Simulation summary

DFT-PBEsol predicts that Si5Sn in I-4m2, No. 119 has a mean atomic volume of 22.1 Å^3/atom.
DFT (LDA) gives Cd5S2Se2Te in I-4m2 a mean atomic volume of 27.1 Å^3/atom.
DFT (r2SCAN) gives PbSrTi2O6 in P4mm a mean atomic volume of 12.2 Å^3/atom.
DFT-PBEsol predicts that Hf8C5 in R-3m (-2% biaxial strain in the (0001) plane) has a mean atomic volume of 14.6 Å^3/atom.
PET-OMat-S (machine-learned potential) predicts that Ga2InN3 in Cm, No. 8 (+1.5% biaxial strain parallel to (001)) has a mean atomic volume of 13.4 Å^3/atom.
PET-OMAD-S+D3(BJ) (machine-learned potential) predicts that HgZnS2 in P63mc (+0.75% uniaxial strain along [1-100]) has a mean atomic volume of 21.5 Å^3/atom.
GFN1-xTB (tight binding) gives Al2As2GaP in P3m1, No. 156 (ε_[0001] = -0.75%, uniaxial) a mean atomic volume of 22.0 Å^3/atom.
DFT-PBE gives AlCoLa2O6 in P4/mmm, No. 123 (+1% biaxial strain parallel to (100)) a mean atomic volume of 11.3 Å^3/atom.
r²SCAN+rVV10 gives BrSbSn in P3m1, No. 156 a mean atomic volume of 32.2 Å^3/atom.
SevenNet-l3i5+D3(BJ) (machine-learned potential) predicts that NbO6ScSr2 in Amm2, No. 38 has a mean atomic volume of 13.6 Å^3/atom.
PET-OMat-S+D3(BJ) (machine-learned potential) gives ordered Mo0.5W0.5S2 in P-6m2, No. 187 (-0.5% biaxial strain parallel to (0001)) a mean atomic volume of 17.4 Å^3/atom.
When MgS (Fm-3m) is measured, the volume is 17.61 Å³/atom (diffraction). DFT-PBEsol gives magnesium monosulfide in F-43m, No. 216 a mean atomic volume of 22.6 Å^3/atom.